## YTaO4 in Pmn2_1
SevenNet-l3i5 (machine-learned potential) results
remark: without LO-TO splitting
highest optical phonon frequency at Γ: 932 cm^-1
measured: YTaO4 (C2/c): highest zone-centre phonon 825 cm⁻¹ (powder, Raman at room temperature)

## wurtzite CdTe
r2SCAN+SOC results
remark: without LO-TO splitting
highest optical phonon frequency at Γ: 142 cm^-1
measured: CdTe (F-43m): highest zone-centre phonon 141 cm⁻¹ (Raman scattering)

## InTe in P6_3/mmc, (0001) plane strained biaxially by -1.2%
PET-OMAD-S+D3(BJ) (machine-learned potential) results
remark: without LO-TO splitting
highest optical phonon frequency at Γ: 213 cm^-1

## AlSb in F-43m
GGA-PBEsol results
remark: without LO-TO splitting
highest optical phonon frequency at Γ: 312 cm^-1
measured: highest zone-centre phonon 319 cm⁻¹ (infrared reststrahlen reflectivity)

## TlSe-type TlInS2, sheared by +4.5% between the [001] and [100] axes
r²SCAN results
remark: without LO-TO splitting
highest optical phonon frequency at Γ: 337 cm^-1

## RbLaHf2S6 in P4/mmm
SevenNet-l3i5 (machine-learned potential) results
remark: without LO-TO splitting
highest optical phonon frequency at Γ: 445 cm^-1

## α-LiAlO2 in R-3m, (0001) plane strained biaxially by +1.2%
GGA-PBEsol results
remark: without LO-TO splitting
highest optical phonon frequency at Γ: 699 cm^-1

## GaAl2PAs2 in I-4m2
PBE+D3 results
remark: without LO-TO splitting
highest optical phonon frequency at Γ: 416 cm^-1